Calculated properties

At the PBEsol level, a tellurium atom occupying an antimony lattice site (Te(Sb)) in In₄P₂AsSb in P1, No. 1 (1 out of 4) (remark: doubtful) shows an energy of substitution of -0.06 eV.
At the PBE level, HfTiB₂ in P2₁/m, No. 11 shows an electronic density of states near the Fermi level (within about 0.4 eV) of 0.537 states/eV per atom.
At the PBEsol+D3(BJ) level, the CaGeN₂ (110) surface in I4̄2d, No. 122 (t_film = 5.7 Å) shows a computed minimum direct band gap of 1.852 eV.
At the PBEsol level, the (110) surface of Na2S in Fm-3m (15.8 Å film) (remark: doubtful: it includes the strain energy of another functional's geometry) shows a surface energy per unit area of 0.42 J/m2.
In experiments on As2Se3 (P21/c), a = 4.3, b = 9.94, c = 12.906 Å (X-ray diffraction, on the paper's own axes) and the density is 4.85 g/cm³ (monoclinic, single crystal, 293 K). At the PBE+D3(BJ) level, arsenic triselenide in P2₁/c, No. 14 shows a cell length a of 4.072 Å, a cell length b of 9.705 Å, a unit-cell parameter c of 12.82 Å, a D_calc of 5.330 g cm⁻³, an average nearest-neighbor distance of 2.441 Å and a ∠(a, c) of the conventional cell of 108.0 degrees.
According to PBEsol, a (110) film of IrCoAl₂ (approximately 8 Å thick, with Ag on the outermost Al sites) has an average nearest-neighbor distance of 2.502 Å, a thickness excluding van der Waals radii of 7.215 Å and a nearest-neighbor distance between a substituted site and the rest of the film of 2.623 Å.
At the PBE level, AuP₂I in Pmma, No. 51 shows an electronic density of states near the Fermi level (within about 0.4 eV) of 0.519 states/eV per atom.
Experiment gives bulk ZrSSe (alloy, P-3m1) a band gap of 1.32 eV (optical absorption). At the HSE06@PBE level, a sheet of ZrSSe in P3m1, No. 156 (1-layer) shows a computed electronic band gap of 1.49 eV.
According to AM05, ZnCdSn2O6 in R3 has a longitudinal acoustic velocity (polycrystalline average) of 5.378 km s⁻¹, a transverse wave speed cT in a polycrystalline solid of 2.554 km s⁻¹ and a θD^el of 370.1 K.
According to PBE, the cadmium sulfide (112̄0) surface in P6₃/mmc, No. 194 (t_film = 15.3 Å) has an average nearest-neighbor distance of 2.659 Å, a slab thickness between the outermost nuclei of 14.15 Å and a smallest interatomic separation of 2.548 Å.
According to PET-OMAD-S (machine-learned potential), In₃GaPSb₃ in Pmm2, No. 25 has a transverse wave speed cT in a polycrystalline solid of 2.014 km s⁻¹ and a θD^el of 214.2 K.
According to HSE06@PBE, a (001) film of zinc fluoride (approximately 8 Å thick, with Cd on the outermost Zn sites) has an ionization potential of 8.56 eV.
At the revPBE+D3(BJ) level, the Li₂AuAlAs₂ (112̄0) surface in R3m, No. 160 (t_film = 8.5 Å) shows an ionization potential of 3.95 eV.
At the r²SCAN level, a neutral P interstitial in GaAl2PAs2 in P3m1 (24-atom cell) (remark: doubtful) shows a cell spin magnetic moment of 0.996 Bohr magnetons.
According to PBE, a sheet of SnBiSbTe₄ in R3m, No. 160 (1-layer) has a computed electronic band gap of 0.71 eV.
According to PBEsol, the Ni₃Al₄ (110) surface in C2/m, No. 12 (t_film = 3.6 Å) has an electronic density of states near the Fermi level (within about 0.2 eV) of 0.634 states/eV per atom.